{"compound": "ordered HgSe0.8Te0.2", "space_group": "I-4m2, no. 119", "system": "+1% strain applied along the [001] axis", "method": "Stillinger-Weber (force field)", "volume per atom [Å³/atom]": 29.3}
{"compound": "ordered TiS0.5Se1.5", "space_group": "P-3m1, no. 164", "system": "P-3m1 ordering, 25% unlike pairs", "method": "LDA", "near-Fermi-level density of states (DOS, window half-width ≈ 0.4 eV) [states/eV per atom]": 0.331}
{"compound": "SrInPb", "space_group": "Pnma, no. 62", "method": "PBE", "near-Fermi-level density of states (DOS, window half-width ≈ 0.4 eV) [states/eV per atom]": 0.402}
{"compound": "RuCoGa2", "space_group": "Fm-3m, no. 225", "method": "WC", "volume per atom [Å³/atom]": 12.6}
{"compound": "InBAs2", "space_group": "P3m1, no. 156", "method": "PW91", "near-Fermi-level density of states (DOS, window half-width ≈ 0.2 eV) [states/eV per atom]": 0.162}
{"compound": "Y2ScAlO6", "space_group": "P4/mmm, no. 123", "method": "MACE-MPA-0 (machine-learned potential)", "volume per atom [Å³/atom]": 11.6}
{"compound": "TiCr3O6", "space_group": "R3", "system": "+4.5% shear strain between [1-100] and [0001]", "method": "PBE", "magnetic moment [μB/atom]": 0.20}
{"compound": "ScAgC2", "space_group": "P4/nmm, no. 129", "system": "at 6 gigapascals", "method": "r2SCAN", "near-Fermi-level density of states (DOS, window half-width ≈ 0.2 eV) [states/eV per atom]": 0.187}
{"compound": "GaVO4", "space_group": "Cmmm, no. 65", "method": "PBE", "volume per atom [Å³/atom]": 10.2}
{"compound": "InGa3Al2As6", "space_group": "C2, no. 5", "system": "+1.8% shear deformation between [001] and [010]", "method": "PBE", "CBM effective mass [mₑ]": 0.04}
{"compound": "Hf3Nb4C3N4", "space_group": "Cm", "method": "revTPSS", "remark": "doubtful: it includes the strain energy of another functional's geometry", "formation enthalpy [eV atom⁻¹]": -1.15}
{"compound": "MgSnN2", "space_group": "P3m1", "system": "at 10 GPa", "method": "PBE", "theoretical band gap [eV]": 0.00, "experiment": "MgSnN2 (alloy, Fm-3m) at ambient pressure: band gap = 2.3 eV"}
{"compound": "ordered In0.75Ga0.25N", "space_group": "R3m, no. 160", "method": "r2SCAN", "volume per atom [Å³/atom]": 14.6}
{"compound": "ZrVN2", "space_group": "P4/mmm", "method": "MACE-MPA-0 (machine-learned potential)", "bulk modulus B [GPa]": 230}
{"compound": "AlBNAs", "space_group": "R3m, no. 160", "method": "RPBE", "remark": "without LO-TO splitting", "highest phonon wavenumber at q = 0 (without LO–TO splitting) [cm⁻¹]": 826}
{"compound": "ordered Ba0.5Ca0.5O", "space_group": "P-6m2, no. 187", "method": "MACE-MPA-0 (machine-learned potential)", "lowest zone-centre optic mode frequency (negative when imaginary) [cm⁻¹]": 102.3}